DFT results

antimony(III) azide (space group P-1) by r2SCAN with spin–orbit coupling => spin-splitting energy ΔE (VB) 0.00 meV, valence-band spin-splitting constant 0.00 eV Å, magnitude of the conduction-band spin splitting 0.00 meV, conduction-band spin-splitting coefficient α 0.00 eV Å
NiAs-type platinum monobismuthide (space group P63/mmc) by DFT (r2SCAN) => small-sphere absorption in water over the 400–700 nm range 17 μm²/μm³, small-sphere absorption in water over the 700–1350 nm range 3.7 μm²/μm³
Ba2ZnAs2 (space group P21/c) by r2SCAN+rVV10 => atomic volume 31.9 Å³/atom [lab value: Ba2ZnAs2 (Ibam): volume = 30.14 Å³/atom (200 K, diffraction)]
germanium monophosphide (space group Cmc21) by r2SCAN+rVV10 => electron m* (∥ b) 0.26 m_e, a-axis electron effective mass 0.35 m_e, electron m* (∥ c) 0.49 m_e
Heusler Ni2NbAl by DFT (r2SCAN) => nickel 3d density of states at the Fermi energy per eV per nickel atom 0.56, niobium 4d density of states at the Fermi energy per eV per niobium atom 0.74, aluminum 3p density of states at the Fermi energy per eV per aluminum atom 0.21
Na2Li2NiTeO6 (space group C2) by r2SCAN+U => 2p orbital population per O atom (occupied states) 5.2, DOS-weighted average of E − E_VBM over occupied O 2p states -2.44 eV
Bi2ZnFeO6 (space group P4mm) by r2SCAN+U => ΔEf -1.38 eV per atom
Ba3PbF8 (space group I4/mmm) by r2SCAN shifted to the HSE06 gap => refractive index n (λ → ∞) 1.58, electronic contribution to the dielectric constant 2.51, RI at 589 nm 1.60, long-wavelength Δn 0.000, Δn(589 nm) 0.000, Abbe value 59
YCuGa2 (space group Cmmm) by DFT (r2SCAN) => hyperbolic bandwidth 0.00 eV, avg. Im ε_inter for λ from 800 to 2500 nm 22
LaPt3Al2 (space group P6/mmm) by DFT (r2SCAN) => electric field gradient (EFG) Vzz at lanthanum nuclei 2.54 ×10²¹ V/m², La-site field-gradient asymmetry parameter 0.00, La quadrupolar coupling magnitude 12.6 MHz, highest ν_NQR(La) 2.71 MHz, electric field gradient (EFG) Vzz at aluminum nuclei -2.52 ×10²¹ V/m², Al-site field-gradient asymmetry parameter 0.00
LaRuH5 (space group P21/m) by DFT (r2SCAN) => small-sphere absorption in water over the 400–700 nm range 10 μm²/μm³, small-sphere absorption in water over the 700–1350 nm range 5.7 μm²/μm³
Sc3Au2Zn (space group P-3m1) by DFT (r2SCAN) => small-sphere absorption in water over the 400–700 nm range 22 μm²/μm³, small-sphere absorption in water over the 700–1350 nm range 10 μm²/μm³
BaMgGa2 (space group P21/m) by DFT (r2SCAN) => unscreened Drude ħω_p 2.65 eV, lowest principal unscreened plasma frequency 1.33 eV, lowest plasmon frequency 10.37 eV, αs (opaque sample) 48 %, visible light transmittance of a 10 nm film 28 %, hyperbolic bandwidth 0.00 eV
HfCuAl (space group Imma) by DFT (r2SCAN) => g(EF) 0.55 per eV per atom
YRhIrIn (space group F-43m) by DFT (r2SCAN) => g(EF) 0.25 per eV per atom
La2Ni2Ag3 (space group C2/m) by DFT (r2SCAN) => imaginary part of the interband dielectric function at 3 eV 12, imaginary part of the interband dielectric function at 5 eV 5.9